WC run on Heusler FeCo2Ge [Fm-3m], +2.4% uniaxial strain along [110] finished: calculated E_g = 0.00 eV
PET-MAD-S 1.6 (machine-learned potential) run on B2PSb [P-4m2], +3.38% shear strain between [110] and [001] finished: isotropic average of the lattice thermal conductivity tensor at 300 K = 175.6 W/m-K, 300 K lattice thermal conductivity (LTC) transverse to the c axis = 189.1 W/m-K, lattice thermal conductivity κ_L along c at 300 K = 148.6 W/m-K, isotopically pure lattice thermal conductivity κ_pure at 300 K, averaged over x, y and z = 222.8 W/m-K
SCAN run on HfMoP4Ta2 [Pmm2, #25] (remark: doubtful: it includes the strain energy of another functional's geometry) finished: ΔE_f = -0.94 eV atom⁻¹
MS0 run on MgSe2Te2Zn3 [Cm, #8] finished: direction-averaged hole mass m_h (harmonic mean) = 0.281 m_e
HSE12s run on WCu [P-1] finished: calculated E_g = 0.00 eV
SevenNet-l3i5 (machine-learned potential) run on ThCr2Si2-type As2BaRu2 finished: average volume per atom = 21.9 Å³/atom
SOGGA11 run on CaZrIr2Al [I-4m2] finished: minimum optical phonon frequency ω_min at the Γ point (imaginary modes negative) = 103.5 cm^-1
r2SCAN meta-GGA run on Mg4Al3GaAs4O4 [P1] finished: ΔE_f = -1.58 eV atom⁻¹
r2SCAN meta-GGA run on BaCu3 [R-3m] finished: average volume per atom = 21.3 Å³/atom
HSE06 hybrid DFT run on RhTi2 [I4/mmm, #139], under uniaxial strain of -3% in the [001] direction, other dimensions fixed finished: electronic density of states near the Fermi level (within about 0.2 eV) = 0.303 states/eV per atom, mean magnitude of the group velocity on the Fermi surface = 5.621 10⁵ m/s, ΔE vs. the undeformed cell = 11.78 meV per atom, uniaxial stress (tension positive) = -8.750 GPa
DFT (PBEsol) run on Co2Ta3W [Fmm2, #42], biaxial ε_∥ = +0.75%, (001) plane finished: electronic density of states near the Fermi level (within about 0.2 eV) = 0.859 states/eV per atom, ΔE vs. the undeformed cell = 1.751 meV per atom, average in-plane stress (tensile positive) = 2.575 GPa
r2SCAN meta-GGA run on GeHfO8Sn2 [Cmm2, #35] finished: static dielectric constant = 14.7
HSE06 hybrid DFT run on BaO6SrTe2 [R-3, #148] finished: Debye temperature Θ_D from the average sound velocity = 256.5 K
vdW-DF3-opt2 run on Sc2ZnAl3 [P63/mmc] finished: electronic density of states near the Fermi level (within about 0.4 eV) = 0.702 states/eV per atom
PBEsol+D3 run on CdHgMgTe3 [P3m1, #156] finished: direction-averaged hole mass m_h (harmonic mean) = 0.133 m_e
DFT (PBEsol) run on Al4FeMn3 [P4/mmm, #123], biaxial ε_∥ = -1.5%, (110) plane finished: lattice strain Δd/d_0 of the (110) planes = 1.119 %
r2SCAN meta-GGA run on Fe4MgZr [F-43m, #216] finished: ΔE_f = -0.04 eV atom⁻¹
optB86b-vdW run on CaCl6RbSb [P312, #149] (remark: doubtful) finished: direction-averaged hole mass m_h (harmonic mean) = 4.623 m_e
HISS run on 1T-S2Ti finished: calculated lowest direct bandgap = 1.567 eV
r2SCAN meta-GGA run on AlNi [Amm2, #38], with the lattice vectors of AgAl finished: electronic density of states near the Fermi level (within about 0.2 eV) = 0.550 states/eV per atom
HISS run on Sn6SiO8 [F-43m], at 7.5 GPa finished: average volume per atom = 16.3 Å³/atom; vs measured: Sn6SiO8 (P63mc) at ambient pressure: volume = 18.77 Å³/atom (diffraction)
EAM (force field) run on CuMgZr [P4/nmm, #129] (remark: doubtful: it relaxed to a cell whose proportions differ from the given one's by over 8%) finished: Voigt–Reuss–Hill shear modulus = 27.66 GPa, E_VRH = 72.22 GPa, C11 = 79.54 GPa, C12 = 57.14 GPa, C13 = 50.76 GPa, C33 = 80.03 GPa
HSE06 hybrid DFT run on FeSi-type MnSi, biaxial ε_∥ = +2.25%, (001) plane finished: net magnetic moment μ = 1.36 μB per atom; vs measured: unstrained MnSi (B20, P213): saturation moment per atom = 0.2 μB (spontaneous moment per Mn; helimagnetic in zero field)
DFT (PBEsol) run on Al5Ru3 [Amm2, #38], with the lattice vectors of Ag3Al5 finished: calculated E_g = 0.00 eV
DFT-LDA run on AlNbO4 [F-43m, #216] finished: calculated E_g = 4.89 eV
HSE06 hybrid DFT run on InAl2P2As [I-4m2], on the lattice of InAl2P2Sb finished: calculated E_g = 2.00 eV
r2SCAN meta-GGA run on AlAs [P42/mnm] finished: average volume per atom = 23.9 Å³/atom; vs measured: AlAs (F-43m): volume = 22.67 Å³/atom (diffraction)
DFT (PBEsol) run on Ca2SnTe3 [P-3m1, #164] finished: average volume per atom = 31.4 Å³/atom
r2SCAN+rVV10 run on BaCaNi [P21/m, #11], uniaxial [100] strain of -1% finished: ΔE vs. the undeformed cell = 0.161 meV per atom, uniaxial stress (tension positive) = -0.150 GPa
HSE06+D3(BJ) run on BiSSbTe2 [P2/m, #10] finished: calculated lowest direct bandgap = 0.285 eV
mBEEF run on In2Al2P3Sb [R3m] finished: ΔE_f = -0.40 eV atom⁻¹
DFT-LDA run on AgCd2Ir2Mg [I4mm, #107] (remark: doubtful: it includes the strain energy of another functional's geometry) finished: formation energy referenced to the P4/mmm phases of Mg3Ir2Ag and Cd3Ir2Ag = -6.699 meV per atom